{"formula": "GdCuO3", "sg": "R-3c", "xc": "r2SCAN+U", "bulk modulus [GPa]": 186}
{"formula": "LiLa2NbO6", "sg": "P21/c", "xc": "HSE06", "volume per atom [Å3/atom]": 12.9}
{"formula": "HfCuGa", "sg": "P63/mmc", "xc": "r2SCAN", "E_form [eV/atom]": -0.42}
{"formula": "Cd4ZnTe5(11-20) surface", "sg": "R3m", "xc": "r2SCAN+rVV10", "IP [eV]": 5.51}
{"formula": "Mg2ZnAs2", "sg": "P3m1", "xc": "r2SCAN", "lattice contribution to the thermal conductivity along a at room temperature (Boltzmann transport, r2SCAN functional) [W/m-K]": 2.07, "lattice thermal cond. κ_latt ∥ b (T = 300 K, r2SCAN, Boltzmann eq.) [W/m-K]": 2.07, "c-axis κ_lat at room temperature from first-principles Boltzmann transport (r²SCAN) [W/m-K]": 1.21, "Λ_50 at room temperature (phonon BTE, r2SCAN) [nm]": 8.5, "isotropic average of the lattice thermal conductivity tensor at room temperature without isotopic disorder (phonon Boltzmann equation, r2SCAN meta-GGA) [W/m-K]": 1.80, "four-phonon contribution to the total scattering rate of heat-carrying phonons at room temperature (BTE, r2SCAN) [%]": 12.0}
{"formula": "Sc5AsSe5", "sg": "C2/m", "xc": "r2SCAN", "theoretical density [g cm⁻³]": 4.78, "energy above the lowest-energy combination of other phases [meV per atom]": -2, "cohesive energy (E_coh) [eV/atom]": 5.13, "N(E_F) [per eV per atom]": 0.34}
{"formula": "Ba2ZnWO6", "sg": "Fm-3m", "xc": "HSE06", "net magnetization [μB per atom]": 0.00}
{"formula": "Ag2InBS4", "sg": "I-4", "xc": "r2SCAN", "LTC in the direction of easiest heat flow at room temperature from the phonon Boltzmann equation at the r2SCAN level [W/m-K]": 0.72}
{"formula": "Y3GaTe2", "sg": "Immm", "xc": "HSE06", "net magnetization [μB per atom]": 0.00}
{"formula": "MgZr2O5", "sg": "Cmcm", "xc": "MPB, on r2SCAN with the gap of HSE06", "minimum wavelength for anomalous GVD in a waveguide [nm]": 589}
{"formula": "FeIn3Ti2O10", "sg": "P21", "xc": "r2SCAN+U", "largest site-resolved magnetic moment [Bohr magnetons]": 3.92, "μ_0M_s [T]": 0.00, "magnetic energy difference ΔE = E_other − E_FM (lowest-energy other order) [meV per magnetic atom]": -9}
{"formula": "Ca2Cu7Al3", "sg": "P2/m", "xc": "r2SCAN", "intrinsic resistivity at 300 K [μΩ cm]": 11.6}
{"formula": "inverse spinel Zn2SnO4", "sg": "P4122", "case": "temperature: 600, bands: hse06, carriers: holes, doping: 19", "xc": "AMSET without the carriers' screening of phonons (r2SCAN's bands fitted to HSE06's, with spin-orbit coupling)", "Seebeck coefficient calculated with AMSET at 600 K and a hole concentration of 10¹⁹ cm⁻³ [μV K⁻¹]": 636, "p-type PF_max (AMSET, 600 K) [μW/(cm K²)]": 5.8, "AMSET best-axis power factor S²σ at optimal hole doping at 600 K [μW/(cm K²)]": 6.3, "p-type power factor anisotropy at 600 K (AMSET, best-axis peak over worst-axis value at the same doping)": 1.3, "figure of merit zT at 600 K and optimal hole doping, using an assumed value of κ_l": 0.33}
{"formula": "Mg2C3", "sg": "C2/m", "xc": "r2SCAN", "volume per atom [Å3/atom]": 10.9}
{"formula": "low-temperature Mn4Al11", "case": "gap: HSE06, wavelength: 365, period: 100, width: 30, height: 150", "xc": "Meep, on r2SCAN", "polarization extinction ratio (PER) of the wire grid at 365 nm [dB]": 43.4, "wire-grid transmittance T at λ = 365 nm [%]": 62}
{"formula": "Gd2O2Se", "sg": "P-3m1", "xc": "HSE06", "calculated band-gap energy [eV]": 3.20, "measured": "band gap = 3.6 eV (powder)"}
{"formula": "Rb2PdF6", "sg": "Fm-3m", "xc": "HSE06", "calculated band-gap energy [eV]": 4.58}
{"formula": "ZnAl2GeN4", "sg": "Pmn21", "case": "temperature: 600", "xc": "self-consistent phonons (a learned potential corrected by r2SCAN, on DFT's structure as the potential relaxed it when warm)", "minimum static SCPH frequency in the supercell at 600 K with a machine-learned potential corrected to r2SCAN [cm⁻¹]": 114, "SCPH static frequency of the lowest cell-doubling phonon at 600 K with an r2SCAN-corrected MLIP [cm⁻¹]": 114, "lowest static optical phonon frequency at Γ (SCPH, r²SCAN-corrected potential, 600 K) [cm⁻¹]": 140, "vibrational anharmonicity σ at 600 K calculated by SCPH with an r2SCAN-corrected machine-learning force field": 0.223, "SCPH atomic volume at 600 K using an r2SCAN-corrected potential [Å3/atom]": 11.01, "vibrational free energy F_vib at T = 600 K (SCPH, r²SCAN-corrected ML potential) [meV per atom]": 7.1}
{"formula": "Sc5Si2Te", "sg": "I4/mcm", "xc": "r2SCAN+rVV10", "volume per atom [Å3/atom]": 20.5}
{"formula": "Ga2Se3", "sg": "I41md", "xc": "r2SCAN", "bulk modulus [GPa]": 28, "measured": "Ga2Se3 (Cc): bulk modulus = 51 GPa (powder, high-pressure X-ray diffraction)"}
{"formula": "ZrCo2Si2", "sg": "I4/mmm", "xc": "PBEsol", "theoretical density [g cm⁻³]": 6.70, "energy above the lowest-energy combination of other phases [meV per atom]": -28, "N(E_F) [per eV per atom]": 0.48}
{"formula": "inverse spinel MgFe2O4", "sg": "P4122", "xc": "r2SCAN", "calculated band-gap energy [eV]": 1.42}
{"formula": "NiCr2Te4", "sg": "Fd-3m", "case": "(211) surface", "xc": "r2SCAN", "work function Φ [eV]": 4.96}
{"formula": "Sc5Al3(111) surface", "sg": "C2/m", "xc": "r2SCAN", "work function Φ [eV]": 3.34}
{"formula": "Pr2Cd5", "sg": "Ibam", "xc": "r2SCAN, from the optical spectrum", "intraband plasma frequency [eV]": 2.67}
{"formula": "B1 HoS", "xc": "anisotropic Eliashberg theory in PBEsol", "critical temperature within the anisotropic Migdal–Eliashberg formalism [K]": 2.5}
{"formula": "Ti7NbN8", "sg": "Fm-3m", "xc": "r2SCAN+rVV10", "volume per atom [Å3/atom]": 9.6}
{"formula": "Ni4GeSi3", "sg": "P21/m", "xc": "r2SCAN", "shear modulus [GPa]": 84, "Young's modulus [GPa]": 218}
{"formula": "Na2ZnS2(101) surface", "sg": "Ibam", "xc": "r2SCAN", "surface energy [J/m^2]": 0.44}
{"formula": "CaTm2O4", "sg": "Fd-3m", "xc": "HSE06", "remark": "4f levels left out", "calculated band-gap energy [eV]": 5.67}
{"formula": "Zr3O3N2", "sg": "Cmcm", "xc": "r2SCAN+rVV10", "volume per atom [Å3/atom]": 14.3}
{"formula": "Hf3Si2", "sg": "P4/mbm", "xc": "Eliashberg theory (on r2SCAN's linear response, with PBEsol's spin-orbit correction)", "linear specific heat coefficient γ_el (r2SCAN, incl. any SOC correction) [mJ/(mol K²)]": 11.11, "superconducting transition temperature from anisotropic Eliashberg theory in r2SCAN, including any correction for spin-orbit coupling [K]": 0.4, "λ": 0.39, "superconducting transition temperature from isotropic Eliashberg theory [K]": 0.3, "defect-free London length λ_L calculated with r2SCAN, including the spin-orbit correction if any [nm]": 68, "intrinsic coherence length ξ_0 (r²SCAN, SOC-corrected where applicable) [nm]": 1193}